Simulation summary

Calculations on K2ZnGeCl6 (space group R3) (-1.5% biaxial strain in the (10-10) plane) with HSE06 yield a cell parameter along the c axis of 21.97 angstrom, a crystal density of 2.120 g cm⁻³, a mean nearest-neighbour distance of 2.456 angstrom, a min. Zn–1NN distance of 2.190 angstrom, a longest Zn bond length in the first coordination shell of 2.193 angstrom and an ε<sub>⊥</sub> (normal to the (10-10) plane) of 1.506 %.
With PBEsol, we obtain for ordered ZnS<sub>0.5</sub>Se<sub>0.5</sub> (space group P6<sub>3</sub>mc) a heat of formation of -0.7 eV per atom.
Calculations on V<sub>5</sub>Ge (space group Cmmm) with SCAN+rVV10 yield a calculated E<sub>g</sub> of 0.0 eV.
Calculations on SrAg2Se2 (space group P-3m1) with LDA yield a calculated E<sub>g</sub> of 0.3 eV.
With WC, we obtain for MgSn<sub>3</sub> (space group Pm-3m) (remark: doubtful) a mean density of states in a window of roughly ±0.2 eV centred on E<sub>F</sub> of 0.531 states/eV per atom and an average electron speed at the Fermi level of 7.921 10⁵ m/s.
Calculations on LiCu<sub>2</sub>VSeS<sub>3</sub> (space group Cm) with HSE06 yield a crystal density of 3.296 g cm⁻³, a mean nearest-neighbour distance of 2.249 angstrom, a lattice parameter a of 7.667 angstrom, a cell parameter along the b axis of 7.823 angstrom, a cell parameter along the c axis of 6.055 angstrom and a conventional-cell β of 92.03 degrees.
With rev-vdW-DF2, we obtain for BaCu<sub>2</sub>TiO<sub>3</sub>Se (space group P1) a directionally averaged hole effective mass (harmonic mean) of 3.728 m0.
With BLYP, we obtain for BaLaCu<sub>2</sub>Zn<sub>2</sub> (space group P-3m1) a mean density of states in a window of roughly ±0.2 eV centred on E<sub>F</sub> of 0.675 states/eV per atom.
With PBEsol, we obtain for La<sub>2</sub>Pd<sub>2</sub>Ge (space group Immm) a V/N of 22 Å3/atom.
Calculations on Cu2CdSiS2Te2 (space group C2) with LDA yield a lowest zone-center optical phonon frequency (negative if imaginary) of 53.21 cm^-1.
Calculations on ordered Cu<sub>5</sub>Sn<sub>0.5</sub>Ge<sub>0.5</sub> (space group C2/m) with LDA (remark: doubtful: it includes the strain energy of another functional's geometry) yield a heat of formation of 0.0 eV per atom.
Calculations on Na6OTe2 (space group P-3m1) with PBEsol+D4 (remark: without LO-TO splitting) yield a highest phonon wavenumber at q = 0 (without LO–TO splitting) of 370 cm^-1.
Calculations on CaBi<sub>2</sub>TiO<sub>6</sub> (space group R3) with MACE-MPA-0 (machine-learned potential) yield a bulk modulus B of 78 GPa.
With PET-MAD-S 1.6 (machine-learned potential), we obtain for Pb<sub>3</sub>MgSe<sub>4</sub> (space group R-3m) a heat of formation of -0.9 eV per atom.
With WC, we obtain for V<sub>3</sub>Cr<sub>5</sub> (space group P4/mmm) a mean density of states in a window of roughly ±0.2 eV centred on E<sub>F</sub> of 0.620 states/eV per atom.
With PBEsol, we obtain for Ba<sub>2</sub>RuCuN (space group P4/mmm) a mean density of states in a window of roughly ±0.2 eV centred on E<sub>F</sub> of 0.385 states/eV per atom, a modulus of rigidity (Hill average) of 30.41 GPa, a VRH-averaged elastic modulus E of 78.82 GPa, a single-crystal elastic constant C11 of 103.7 GPa, a single-crystal elastic constant C12 of 21.39 GPa and a single-crystal elastic constant C13 of 20.91 GPa.
With r2SCAN, we obtain for CsBrF6 (space group R-3m) (on the lattice of CsClF6) a mean nearest-neighbour distance of 2.045 angstrom and a mean distance d<sub>avg</sub> of the 6 nearest atoms from the Br site of 1.879 angstrom.
With PBEsol, we obtain for stannite Cu<sub>2</sub>ZnGeSe<sub>4</sub> (space group I-42m) (remark: without LO-TO splitting) a highest phonon wavenumber at q = 0 (without LO–TO splitting) of 260 cm^-1.
Calculations on Ca2Bi2AlBO8 (space group Cm) with PBEsol+D3 yield a heat of formation of -2.4 eV per atom.
With HSE03, we obtain for V<sub>2</sub>Cu<sub>3</sub>Pd<sub>3</sub> (space group C222) (remark: not the ground state) a mean density of states in a window of roughly ±0.4 eV centred on E<sub>F</sub> of 0.346 states/eV per atom, a spin polarization near the Fermi level of 26.13 % and a maximum spin magnetic moment on a single atom of 2.420 Bohr magnetons.
With r2SCAN, we obtain for NbRu<sub>3</sub>Al<sub>2</sub> (space group Cmmm) a crystal density of 8.811 g cm⁻³, a mean nearest-neighbour distance of 2.617 angstrom, a lattice parameter a of 4.305 angstrom, a cell parameter along the b axis of 12.78 angstrom, a cell parameter along the c axis of 3.083 angstrom and a mean distance d<sub>avg</sub> of the 8 nearest atoms from the Nb site of 2.649 angstrom.
With r2SCAN, we obtain for La<sub>7</sub>In (space group Fm-3m) (uniaxially strained by +3% along [110]) a mean density of states in a window of roughly ±0.2 eV centred on E<sub>F</sub> of 1.343 states/eV per atom, an energy difference ΔE with respect to the unstrained lattice of 2.427 meV per atom and an applied uniaxial stress (σ > 0 for tension) of 0.884 GPa.
With optB88-vdW, we obtain for In<sub>4</sub>N<sub>2</sub>PAs (space group I-42m) (remark: without LO-TO splitting) a highest phonon wavenumber at q = 0 (without LO–TO splitting) of 440 cm^-1.
With r2SCAN, we obtain for CrGe4 (space group Im-3m) a mean density of states in a window of roughly ±0.2 eV centred on E<sub>F</sub> of 0.502 states/eV per atom, a spin polarization near the Fermi level of 32.04 % and a maximum spin magnetic moment on a single atom of 2.311 Bohr magnetons.
With r2SCAN, we obtain for ordered Ge<sub>0.25</sub>Si<sub>0.75</sub> (space group R-3) (uniaxially strained by +1% along [0001]) an average Poisson strain of -0.179 %.
Calculations on double perovskite Ba<sub>2</sub>LuNbO<sub>6</sub> with BEEF-vdW yield a heat of formation of -3.2 eV per atom.
Calculations on PdAuSb2 (space group P-3m1) with r2SCAN yield a heat of formation of -0.2 eV per atom.
Calculations on ordered Al<sub>0.75</sub>Ga<sub>0.25</sub>O (space group P1) with HSE12 yield a calculated E<sub>g</sub> of 3.7 eV.
Calculations on MgRhPdZn (space group F-43m) with PET-MAD-S 1.6 (machine-learned potential) yield a modulus of rigidity (Hill average) of 65.87 GPa, a VRH-averaged elastic modulus E of 169.8 GPa, a single-crystal elastic constant C11 of 195.4 GPa, a single-crystal elastic constant C12 of 103.7 GPa, a single-crystal elastic constant C44 of 83.96 GPa and a polycrystalline Poisson's ratio ν (Hill average) of 0.289.
Calculations on SiC (space group P6<sub>3</sub>/mmc) with r2SCAN yield a crystal density of 4.006 g cm⁻³, a mean nearest-neighbour distance of 2.025 angstrom, a lattice parameter a of 2.857 angstrom, a cell parameter along the c axis of 4.702 angstrom and a shortest interatomic distance involving Si of 2.025 angstrom. Experimentally, SiC (4-layer polytype, P63mc) has a density of 3.2 g/cm³ (ceramic, sintered, mixed 4H/6H, powder with 1.69 wt% O).
With PBEsol0, we obtain for Ba<sub>2</sub>V<sub>2</sub>O<sub>7</sub> (space group C2/m) a calculated lowest direct bandgap of 5.734 eV. Measurements on Ba2V2O7 (P-1) find a band gap of 3.09 eV (powder, UV-visible absorption edge).
With HSE06, we obtain for SrPdPt<sub>2</sub>O<sub>6</sub> (space group Cmmm) a calculated E<sub>g</sub> of 1.6 eV.